1. chalcopyrite CdGeP2: PBEsol elastic stiffness constant C44 49.50 GPa, VRH Poisson's ratio 0.284, longitudinal sound speed in the polycrystalline material 5.151 km/s, shear sound speed (polycrystalline) 2.827 km/s, elastic-constant Debye temperature T_D 334.0 K [observed: Debye temperature 340 K (chalcopyrite, calorimetric, 0 K value, low-temperature specific heat)]
2. O8RbS2Sc (space group P-3m1): LDA calculated minimum direct band gap 4.270 eV
3. Ti2GaN (space group P63/mmc): r2SCAN+D3(BJ)-ATM formation energy -1.36 eV atom⁻¹
4. Pd5SeZn (space group P4/mmm): AM05 formation energy -0.33 eV atom⁻¹
5. FeGeHfRu (space group F-43m): PBEsol calculated energy band gap 0.00 eV
6. CuLuSe2 (space group P3m1): PBEsol volume per atom 24.9 A^3/atom
7. C4Hf3Mo (space group Pmmm): PET-OMat-S (machine-learned potential) (remark: without LO-TO splitting) highest-frequency Γ mode without LO–TO splitting 683 cm-1
8. Ag2GaAlS4 (space group I-4): HSE06 calculated minimum direct band gap 2.713 eV
9. NbZr3CN3 (space group Pmm2): PET-OMat-S (machine-learned potential) lowest zone-center optical phonon frequency (negative if imaginary) 116.6 cm-1
10. Sr4PBiO (space group I4mm): HSE06 calculated minimum direct band gap 1.747 eV
11. scheelite-type SrMoO4 (space group I41/a): r2SCAN volume per atom 14.6 A^3/atom [observed: volume 14.71 Å³/atom (diffraction)]
12. ordered AlP0.5As0.25Sb0.25 (space group R3m): r2SCAN volume per atom 23.2 A^3/atom